| Compound | Space group | System | Method | Remark | Result | observed |
|---|---|---|---|---|---|---|
| WRuN2 | P3m1 | - | rVV10 | - | density of states within about 0.4 eV of the Fermi level 0.533 states/eV per atom | - |
| ordered Sn₀.₂Si₀.₈C | Imm2 | V_{C}⁰ (next to 3 Si), 30-atom host supercell | TPSS | - | computed gap between filled and empty levels 0.124 eV | - |
| pyrite-type zinc diselenide | - | (1 1 0) slab, t_film = 6.7 Å | WC | doubtful: it includes the strain energy of another functional's geometry | surface energy 0.60 J/m² | - |
| AgCrTe₂ | R3m | Te_{Cr}⁰, 28-atom cell, chemical potentials of the pure elements | DFT-PBE | - | formation energy 1.40 eV | - |
| ordered Cs₀.₂₅K₀.₇₅ | P4/mmm | (1 1 0) slab, t_film = 15.1 Å | DFT-PBEsol | - | mean distance to the nearest neighbour 4.586 Å; distance between the film's outermost nuclei 12.57 Å; shortest distance between two atoms 4.478 Å | - |
| ordered GeS₀.₅Se₀.₅ | Pmc2₁ | two-dimensional crystal, 2L | DFT (LDA) | - | computed smallest direct gap 1.179 eV | bulk GeS0.5Se0.5 (alloy, Pnma): smallest direct gap = 1.38 eV (polarised absorption and photoreflectance) |
| NiPdGe₂ | Pmn2₁ | - | PET-OMat-S (machine-learned potential) | - | volume 15.2 Å³ per atom | - |
| ordered PbHf₀.₅Ti₀.₅O₃ | Pmm2 | Zr_{Hf}, 1 out of 4 | DFT-PBE | - | lattice constant a 4.051 Å; lattice constant b 8.008 Å; lattice constant c 4.320 Å; mean distance from the doped site to its 6 nearest neighbours 2.122 Å; change in volume per atom 0.651 % | - |
| InScO₃ | R3c | - | DFT-r2SCAN | - | computed band gap 3.50 eV | - |
| GeCN₂O | Cc | - | SevenNet-l3i5 (machine-learned potential) | - | shear modulus (Hill average) 89.53 GPa; Young's modulus (Hill average) 210.1 GPa; highest zone-centre vibration of the computed cell 1022 cm⁻¹ | - |
| chalcopyrite silver indium selenide | - | (1 1 0) slab, t_film = 10.9 Å | HSEsol | - | electron affinity 4.50 eV | - |
| MnCo | Pm-3m | Cu substituting for Co, 1 in 16 | DFT-r2SCAN | - | density of states within about 0.4 eV of the Fermi level 0.728 states/eV per atom; spin polarisation near the Fermi level 65.94 %; net spin moment of the cell 66.88 μB; largest spin moment on one atom 3.229 μB | - |
| MnIrGe₂ | P6/mmm | - | MACE-MPA-0 (machine-learned potential) | - | bulk modulus 136 GPa | - |
| PbCdSe₂ | Pmn2₁ | - | DFT-PBEsol | - | formation energy -0.46 eV per atom | - |
| fcc lithium | - | Liᵢ⁰, 36-atom cell, chemical potentials of the pure elements | MEAM (force field) | doubtful | formation energy 0.65 eV | - |
| ZrHfO4 | P-4m2 | Ta substituting for Hf, 1 in 4 | DFT-PBEsol | doubtful | substitution energy 3.69 eV | - |